Calculated properties

With PBE, we obtain for Ti2FeCoSb2 in I-42d a mass density of 7.25 g/cm^3, an energy relative to the most stable decomposition products of 6 meV per atom, a cohesive energy (E_coh) of 4.82 eV per atom and a DOS(EF) of 0.69 per eV per atom. Calculations on Li₄CrCl₆F in F4̄3m with r²SCAN+U yield a magnetic moment of 0.00 Bohr magnetons per atom. Calculations on HfWO₅ in P4/nmm with HSE06 yield a volume of 14.9 Å³ per atom. With r²SCAN+U, we obtain for Mn₂FeCl₆ in Pbcn a magnetic moment of 0.00 Bohr magnetons per atom. Calculations on InOF in Cmmm with HSE06 yield a calculated Eg^dir of 2.83 eV. Calculations on fergusonite yttrium niobate with evGW0 from PBE yield an Eg^dir (evGW₀) of 6.05 eV. Experiment gives it an optical gap of 4.4 eV (at an unstated temperature, from Tauc plots of transmittance, on a single crystal). Calculations on Mn₂SnBr₆ in Pnnm with r²SCAN+U+rVV10 yield a mass density of 4.52 g/cm^3 and an energy relative to the most stable decomposition products of 57 meV per atom. Calculations on sodium hexafluorocobaltate(III) in P2₁/c with r2SCAN yield a magnetic moment of 0.00 Bohr magnetons per atom. Calculations on Ti₆AlGe in Amm2 with r2SCAN yield a volume of 16.7 Å³ per atom. Calculations on C₇H₁₂N₂Cl₂ in Cmcm with r²SCAN+D4 yield a mass density of 1.35 g/cm^3 and an energy relative to the most stable decomposition products of 243 meV per atom. With r2SCAN, we obtain for MnPtF₆ in R3̄ a largest atomic magnetic moment of 4.07 Bohr magnetons, a Js of 0.00 T and an energetic preference for ferromagnetism over the lowest-lying alternative ordering of -13.5 meV per magnetic atom. With LDA, we obtain for CaIr₄Zn₂Ge₂ in I4/mmm (compare: mixture) a DFT-LDA bandgap Eg of 0.00 eV. Calculations on Ba₃Ho₄O₉ in R3 with HSE06 (remark: 4f levels left out) yield a calculated Eg^dir of 5.15 eV. Calculations on Fe2P-type dicobalt phosphide with PBE yield a magnetic moment of 0.36 Bohr magnetons per atom. With r2SCAN, we obtain for Ca2CuIrO6 in P-1 a mass density of 6.15 g/cm^3, an energy relative to the most stable decomposition products of 56 meV per atom and a cohesive energy (E_coh) of 5.02 eV per atom. With r²SCAN+rVV10, we obtain for CaSnF₆ in R3̄ an E_f of -3.35 eV per atom. With DD-r²SCANH, we obtain for potassium borohydride in F4̄3m a calculated E_gap of 10.13 eV. Calculations on Na₂CdO₂ in Iba2 with DD-r²SCANH with spin-orbit coupling yield an Eg^dir − Eg (DD-r2SCANH) of 0.00 eV. With r²SCAN+rVV10, we obtain for cesium tetrachloroplatinate in P4/mmm a volume of 35.5 Å³ per atom. Experimentally, Cs2PtCl4 (Cmcm) has a volume of 37.50 Å³/atom (diffraction). With r2SCAN, we obtain for Pd₆Au₂B in Fm3̄m a magnetic moment of 0.00 Bohr magnetons per atom. With r²SCANh, we obtain for MgCd₂WO₆ in R3 a volume of 11.5 Å³ per atom. Calculations on Rb4I3Br in R-3m with r²SCAN+rVV10 yield a magnetic moment of 0.00 Bohr magnetons per atom. Calculations on Cs₃LuCl₆ in R3̄c with HSE06 yield a magnetic moment of 0.00 Bohr magnetons per atom. Calculations on Ba₂GdBiO₆ in Fm3̄m with r2SCAN (remark: the magnetic order is undecided) yield a magnetic moment of 0.00 Bohr magnetons per atom. With r2SCAN, we obtain for Ni₄Be₄P in P6₃/mmc a mass density of 5.88 g/cm^3, an energy relative to the most stable decomposition products of 132 meV per atom, a cohesive energy (E_coh) of 4.46 eV per atom and a DOS(EF) of 0.33 per eV per atom. With HSE06, we obtain for zircon-type ScPO4 in I41/amd a calculated Eg^dir of 6.99 eV, a mass density of 3.69 g/cm^3 and an energy relative to the most stable decomposition products of -127 meV per atom. In the lab, it shows a density of 3.7 g/cm³ (tetragonal). Calculations on Cs₂TlCuF₆ in Fm3̄m with HSE06 yield a volume of 19.2 Å³ per atom. With r2SCAN, we obtain for VB₄N₄ in P6₃/mmc a largest atomic magnetic moment of 0.89 Bohr magnetons, a Js of 0.00 T, a magnitude of the spin polarisation P at the Fermi energy of 0.0 % and an energetic preference for ferromagnetism over the lowest-lying alternative ordering of -38 meV per magnetic atom. Calculations on MnNiAl₂ in I4/mmm with r2SCAN yield an E_f of -0.42 eV per atom. Calculations on CaCrO₂ in P2/c with PBE yield a calculated E_gap of 1.50 eV. Calculations on TiVF₆ in P2₁/c with r²SCAN+U yield a magnetic moment of 0.38 Bohr magnetons per atom. With a constant relaxation time in r²SCAN with spin-orbit coupling, we obtain for Cs₂SrSn₄ in P2₁/m (temperature: 300, doping: 20) a S (n-type, 10²⁰ cm⁻³, 300 K, constant τ) of -219 uV/K and a constant-relaxation-time thermoelectric power for 10²⁰ holes/cm³ at 300 K of 150 uV/K.